Calculated properties

NiSe (P42/mmc) (+3% uniaxial strain along [001], other dimensions held) was studied in r²SCAN (remark: without LO-TO splitting), where its highest zone-center phonon frequency equals 295 cm⁻¹.
Within GGA-PBEsol, tetragonal HfAg (P4/nmm, No. 129) (remark: without LO-TO splitting) is found to have a highest zone-center phonon frequency of 166 cm⁻¹.
trigonal Ta2Si3C5 (P3m1, No. 156) was studied in MACE-MPA-0 (machine-learned potential) (remark: without LO-TO splitting), where its highest zone-center phonon frequency equals 776 cm⁻¹.
rhombohedral CsGeCl3 (R3m) was studied in GGA-PBE (remark: without LO-TO splitting), where its highest zone-center phonon frequency equals 226 cm⁻¹. In experiments on it, the highest zone-centre phonon is 237 cm⁻¹ (powder, unpolarised Raman).
WMoTe4 (P-6m2) was studied in rev-vdW-DF2 (remark: without LO-TO splitting), where its highest zone-center phonon frequency equals 283 cm⁻¹.
A sheet of Sb2Te3 (+1% biaxial strain in its plane) was studied in r²SCAN (remark: without LO-TO splitting), where its highest zone-center phonon frequency equals 171 cm⁻¹.
Within EDIP (force field), Si (Ia-3) (remark: without LO-TO splitting) is found to have a highest zone-center phonon frequency of 557 cm⁻¹. Experimentally, Si (Fd-3m) has a highest zone-centre phonon of 521 cm⁻¹ (at room temperature, by Raman spectroscopy).
tetragonal HfO2 (P42/nmc, No. 137) was studied in GGA-PBEsol (remark: without LO-TO splitting), where its highest zone-center phonon frequency equals 669 cm⁻¹. In the lab, HfO2 (P21/c) shows a highest zone-centre phonon of 773 cm⁻¹ (Raman scattering).
trigonal In4TeSeS2 (P3m1, No. 156) was studied in MACE-MPA-0+D3(BJ) (machine-learned potential) (remark: without LO-TO splitting), where its highest zone-center phonon frequency equals 286 cm⁻¹.
In2GaP2As (Cm) was studied in PET-OMat-S (machine-learned potential) (remark: without LO-TO splitting), where its highest zone-center phonon frequency equals 326 cm⁻¹.
SnSi3C2Ge2 (Cm) was studied in GFN1-xTB (tight binding) (remark: without LO-TO splitting), where its highest zone-center phonon frequency equals 763 cm⁻¹.
Within r²SCAN, tetragonal CsKMgSe2 (P-4m2, No. 115) (remark: without LO-TO splitting) is found to have a highest zone-center phonon frequency of 255 cm⁻¹.
Within SevenNet-0 (machine-learned potential), trigonal Co3Cu4Al (P3m1, No. 156) (remark: without LO-TO splitting) is found to have a highest zone-center phonon frequency of 363 cm⁻¹.
Within MACE-MPA-0 (machine-learned potential), tetragonal CaPbHf2O6 (P4/mmm, No. 123) (remark: without LO-TO splitting) is found to have a highest zone-center phonon frequency of 803 cm⁻¹.
Within GGA-PBEsol, B2 ErZn (Pm-3m, No. 221) (remark: without LO-TO splitting) is found to have a highest zone-center phonon frequency of 142 cm⁻¹.
Within MACE-MPA-0 (machine-learned potential), tetragonal Bi2LuAlO6 (P4/mmm, No. 123) (remark: without LO-TO splitting) is found to have a highest zone-center phonon frequency of 776 cm⁻¹.
tetragonal NaKHgTe2 (P-4m2, No. 115) was studied in AM05 (remark: doubtful: it relaxed to a cell whose proportions differ from the given one's by over 8%; without LO-TO splitting), where its highest zone-center phonon frequency equals 168 cm⁻¹.
trigonal CdZnSeTe (P3m1, No. 156) (+1.6% uniaxial strain along [11-20]) was studied in Stillinger-Weber (force field) (remark: without LO-TO splitting), where its highest zone-center phonon frequency equals 296 cm⁻¹.
Ta2O5 (Cmmm) (at 7.5 GPa) was studied in GGA-PBEsol (remark: without LO-TO splitting), where its highest zone-center phonon frequency equals 908 cm⁻¹.
Within LDA, TaNbN2 (Pmm2) (remark: without LO-TO splitting) is found to have a highest zone-center phonon frequency of 596 cm⁻¹.
Within GGA-PBEsol, a sheet of GeSnS2Se2 (-1.2% biaxial strain in its plane) (remark: without LO-TO splitting) is found to have a highest zone-center phonon frequency of 354 cm⁻¹.
HfZr2SiO8 (Pmmm) was studied in MACE-MPA-0 (machine-learned potential) (remark: without LO-TO splitting), where its highest zone-center phonon frequency equals 856 cm⁻¹.
cubic BaLi4La (F-43m, No. 216) was studied in PET-MAD-S 1.6 (machine-learned potential) (remark: without LO-TO splitting), where its highest zone-center phonon frequency equals 295 cm⁻¹.
Hf4TiO10 (C2/m) was studied in MACE-MPA-0 (machine-learned potential) (remark: without LO-TO splitting), where its highest zone-center phonon frequency equals 654 cm⁻¹.
tetragonal Sr2ZrSnO6 (I4/m, No. 87) (+1.6% uniaxial strain along [001], other dimensions held) was studied in GGA-PBEsol (remark: without LO-TO splitting), where its highest zone-center phonon frequency equals 756 cm⁻¹.
cubic LuIn3 (Pm-3m, No. 221) was studied in LDA (remark: without LO-TO splitting), where its highest zone-center phonon frequency equals 148 cm⁻¹.
Within GGA-PBE, tetragonal CoCuAl2 (P4/mmm, No. 123) (remark: without LO-TO splitting) is found to have a highest zone-center phonon frequency of 359 cm⁻¹.
Within MACE-MPA-0 (machine-learned potential), WAl3N4 (P-6m2) (remark: without LO-TO splitting) is found to have a highest zone-center phonon frequency of 713 cm⁻¹.
wurtzite HgS (P63mc, No. 186) (-3.6% uniaxial strain along [11-20]) was studied in GGA-PBE (remark: without LO-TO splitting), where its highest zone-center phonon frequency equals 270 cm⁻¹. Experimentally, unstrained HgS (cinnabar, P3121) has a highest zone-centre phonon of 347.6 cm⁻¹ (powder, Raman spectroscopy).
orthorhombic BaSrRu2O6 (Amm2, No. 38) was studied in MACE-MPA-0 (machine-learned potential) (remark: without LO-TO splitting), where its highest zone-center phonon frequency equals 526 cm⁻¹.
InAs was studied in SevenNet-l3i5 (machine-learned potential) (remark: without LO-TO splitting), where its highest zone-center phonon frequency equals 197 cm⁻¹. Experimentally, it has a highest zone-centre phonon of 217.3 cm⁻¹ (zinc blende, 300 K, Raman).
rock-salt SnP (Fm-3m, No. 225) was studied in GGA-PBE (remark: without LO-TO splitting), where its highest zone-center phonon frequency equals 118 cm⁻¹.